DFT results

r²SCAN+rVV10 run on tetragonal Co2CrSe4 (space group P-42m) (remark: doubtful) finished: formation energy = -0.30 eV/atom
HSE run on InSn (space group P63/mmc) finished: formation energy = 0.14 eV/atom
DFT-LDA run on trigonal AuIn3Pd2 (space group P-3m1) finished: formation energy = -0.39 eV/atom
SevenNet-l3i5 (machine-learned potential) run on hexagonal AuPSr (space group P-6m2) finished: formation energy = -0.91 eV/atom
mBEEF run on Mn3Fe (space group Pm-3m) finished: formation energy = 0.53 eV/atom
GGA-PBEsol run on B2 GaRh finished: formation energy = -0.71 eV/atom [lab value: formation enthalpy = -146 kJ/mol, or -0.759 eV per atom (give or take 0.024, by direct synthesis calorimetry)]
HSE06+D3(BJ) run on Nb4TeSe (space group Imma) finished: formation energy = -0.52 eV/atom
r²SCAN run on triclinic Hg2S3SeSi (space group P1) finished: formation energy = -0.44 eV/atom
optB88-vdW run on Ge5Si3C6 (space group Cm) (remark: doubtful: it includes the strain energy of another functional's geometry) finished: formation energy = 0.44 eV/atom
HSE06+D3(BJ) run on monoclinic BrCl3Se4V4 (space group Cm) finished: formation energy = -1.31 eV/atom
GGA-PBEsol run on monoclinic GeSiV2 (space group P2_1) finished: formation energy = -0.42 eV/atom
vdW-DF-cx run on orthorhombic Ag2S2SnTe2Zn (space group Fmm2) (remark: doubtful: it includes the strain energy of another functional's geometry) finished: formation energy = -0.23 eV/atom
GGA-PBEsol run on orthorhombic Al3RhRu2 (space group Cmmm) finished: formation energy = -0.81 eV/atom
HSE run on Ca2Os2Si2C (space group C2/m) finished: formation energy = -0.52 eV/atom
HSE run on orthorhombic Ge3Si2 (space group Imma) (remark: doubtful: it includes the strain energy of another functional's geometry) finished: formation energy = 0.02 eV/atom
SOGGA run on YAu2Zn3 (space group P6/mmm) finished: formation energy = -0.51 eV/atom
GGA-PBEsol run on rhombohedral LiNaO6TeTi (space group R3) finished: formation energy = -2.03 eV/atom
r²SCAN+rVV10 run on tetragonal Al2Co5Ni (space group I4/mmm) finished: formation energy = -0.21 eV/atom
PET-OMat-S (machine-learned potential) run on MoNb2Ru3 (space group P4/mmm) finished: formation energy = -0.04 eV/atom
rev-vdW-DF2 run on monoclinic AsNaO5Zr (space group C2/c) (remark: doubtful: it includes the strain energy of another functional's geometry) finished: formation energy = -2.38 eV/atom
PET-MAD-S 1.6 (machine-learned potential) run on monoclinic AsBe2P3Sn2 (space group C2) finished: formation energy = -0.28 eV/atom
r²SCAN+SOC run on Mo4Rh3Pt (space group Cmm2) finished: formation energy = -0.25 eV/atom
SevenNet-l3i5 (machine-learned potential) run on hexagonal GeHf2N (space group P6_3/mmc) finished: formation energy = -1.26 eV/atom
HSE run on tetragonal Al4CuTi5 (space group P4/mmm) (remark: doubtful: it includes the strain energy of another functional's geometry) finished: formation energy = -0.36 eV/atom